{"compound": "Fe1 In1 O3 Tl1", "space_group": "Pnma", "method": "PBE+U", "E_form [eV/atom]": -1.36}
{"compound": "orthorhombic MgSiN2", "system": "+3% uniaxial strain along [100]", "method": "PBE", "hole effective mass mh* harmonically averaged over directions [m_0]": 1.384}
{"compound": "Ag1 Cr1 Te2", "space_group": "P-3m1", "method": "rSCAN", "DOS within ~0.2 eV of EF [states/eV per atom]": 0.266, "mean Fermi speed [10⁵ m/s]": 4.317, "near-EF spin polarization [%]": 63.42, "max. atomic spin moment ms [μB]": 3.428}
{"compound": "ordered Ta0.5Nb0.5N", "space_group": "Cm", "system": "-1% biaxial strain in the (010) plane", "method": "PBEsol", "V/N [Å³/atom]": 12.6}
{"compound": "As4 Mg3 Y2", "space_group": "P-43m", "system": "-0.75% biaxial strain in the (001) plane", "method": "PBE", "remark": "without LO-TO splitting", "maximum zone-center phonon frequency (no LO-TO splitting) [1/cm]": 308}
{"compound": "Cd1 Ge2 Mg1 O6", "space_group": "R3", "method": "PBE", "hole effective mass mh* harmonically averaged over directions [m_0]": 2.360}
{"compound": "Ga1 Mg6 Sn1", "space_group": "P4/mmm", "method": "PBEsol", "DOS within ~0.2 eV of EF [states/eV per atom]": 0.423}
{"compound": "Al1 Au1", "space_group": "R-3m", "method": "PBEsol", "V/N [Å³/atom]": 16.5}
{"compound": "Ag2 Ba1 Ca1 Si2", "space_group": "Pmm2", "method": "RPBE", "remark": "doubtful: it relaxed to a cell whose proportions differ from the given one's by over 8%", "DOS within ~0.2 eV of EF [states/eV per atom]": 0.532}
{"compound": "Hg3 Se1 Te5 Zn3", "space_group": "P3m1", "system": "+0.5% biaxial strain in the (0001) plane", "method": "r2SCAN", "strain along the (0001) plane normal [%]": -0.323}
{"compound": "ReSTe", "space_group": "P-6m2", "method": "r²SCAN+rVV10", "DOS within ~0.2 eV of EF [states/eV per atom]": 0.807}
{"compound": "Al4 Ni3 O12 Y1", "space_group": "Im-3", "method": "PBE+U", "E_form [eV/atom]": -2.55}
{"compound": "Mo3 Nb2 S12 V1", "system": "freestanding sheet, +3% biaxial strain in its plane", "method": "MACE-MPA-0 (machine-learned potential)", "strain energy [meV/atom]": 25.10, "mean in-plane stress (σxx + σyy)/2 (negative in compression) [N/m]": 4.001}
{"compound": "Cu2 In1 Tm1", "space_group": "Fm-3m", "method": "PBEsol", "magnetization M [μ_B/atom]": 0.37}
{"compound": "Hg1 Mg1 Se1 Te1", "space_group": "Pmm2", "method": "PBE+D3", "lowest optical phonon frequency at Γ (imaginary shown as negative) [1/cm]": 22.86}
{"compound": "Pd2Na", "space_group": "P63/mmc", "method": "PET-MAD-S 1.6 (machine-learned potential)", "Hill shear modulus [GPa]": 35.59, "Hill-averaged Young's modulus [GPa]": 93.65, "elastic constant C11 [GPa]": 143.4, "elastic constant C12 [GPa]": 61.77, "elastic constant C13 [GPa]": 50.79, "elastic constant C33 [GPa]": 148.7}
{"compound": "MgZnO2", "space_group": "P3m1", "method": "HSE06@PBE", "computed direct band gap [eV]": 3.390, "measured": "MgZnO2 (alloy, P63mc): band gap 4.5 eV (film)"}
{"compound": "As2 In3 Sb1", "space_group": "P3m1", "method": "B3LYP", "remark": "doubtful: the run may have ended in a false, metastable or unconverged electronic or spin state", "computed band gap [eV]": 0.41}
{"compound": "In5Sb4As", "space_group": "Imm2", "method": "PBEsol", "remark": "doubtful: it includes the strain energy of another functional's geometry", "E_form [eV/atom]": -0.08}
{"compound": "Al1 As4 Ga1 In2", "space_group": "Pm", "method": "PBEsol+D3", "V/N [Å³/atom]": 25.3}
{"compound": "Fe1 Ni1 O6 Sc2", "space_group": "P21/c", "method": "PBE+U", "E_form [eV/atom]": -2.60}
{"compound": "Nb2 W3", "space_group": "C2/m", "method": "PBEsol", "volumetric mass density [g cm⁻³]": 15.04, "⟨dNN⟩ [Å]": 2.747, "unit-cell parameter a [Å]": 13.14, "cell length b [Å]": 4.527, "unit cell dimension c [Å]": 2.763, "conventional unit-cell parameter β [degrees]": 97.94}
{"compound": "WMoSeTe3", "space_group": "P3m1", "system": "-1% biaxial strain in the (0001) plane", "method": "rev-vdW-DF2", "effective mass of electrons [m_0]": 0.46}
{"compound": "α-As", "system": "+1.2% uniaxial strain along [1-100]", "method": "SevenNet-l3i5+D3(BJ) (machine-learned potential)", "V/N [Å³/atom]": 21.3, "measured": "unstrained As (R-3m): volume 21.30 Å³/atom (4 K, diffraction)"}